First-principles data

Hg7O3Cl2 (Pbcm), +1% biaxial strain in the (001) plane by LDA (remark: doubtful: it relaxed to a cell whose proportions differ from the given one's by over 8%) -> E(ε) − E(0) 0.940 meV atom⁻¹, mean in-plane stress σ_∥ (positive = tensile) 0.752 GPa
tetragonal Ga₅IrNb (P4/mmm), at 10 gigapascals by LDA -> N(E) within ~0.2 eV of E_F 0.439 states/eV per atom
trigonal As₂O₆Ra (P3̄1m) by SCAN -> heat of formation -1.95 eV atom⁻¹
tetragonal FeLaSi (P4/nmm), +1.5% equibiaxial strain in (100) by r2SCAN+SOC -> N(E) within ~0.2 eV of E_F 0.924 states/eV per atom, E(ε) − E(0) 3.284 meV atom⁻¹, mean in-plane stress σ_∥ (positive = tensile) 1.630 GPa
Nb2W2CN2 (C2), C2 order by r2SCAN -> N(E) within ~0.4 eV of E_F 0.332 states/eV per atom, energy relative to the Imm2 ordering -14.04 meV atom⁻¹
antipolar orthorhombic O₂Zr, -1.6% equibiaxial strain in (001) by HSE06 -> calculated band gap E_g 5.53 eV; vs measured: unstrained O2Zr (phase not stated): band gap 5.8 eV (indirect)
monoclinic GaNSiSr₂ (P2₁/m) by PET-OMat-S (machine-learned potential) -> heat of formation -0.61 eV atom⁻¹
V5Mo4 (P-3m1) by PBEsol -> lowest optical phonon frequency at Γ (imaginary shown as negative) 142.3 cm⁻¹
monoclinic MnNiO₇V₂ (C2), -1.5% [001] uniaxial strain by r2SCAN (remark: not the ground state) -> net spin moment 0.64 Bohr magnetons per atom
tetragonal Pd₅Ti₂Zr (P4mm) by HSE06 -> calculated band gap E_g 0.00 eV
orthorhombic Ca₂O₄Pt (Cmmm), at 12 gigapascals by HSE06 -> calculated band gap E_g 3.18 eV
tetragonal HgI (I4/mmm) by r2SCAN+D3(BJ) -> cell volume per atom 35.9 Å³ per atom; vs measured: volume 35.39 Å³/atom (diffraction)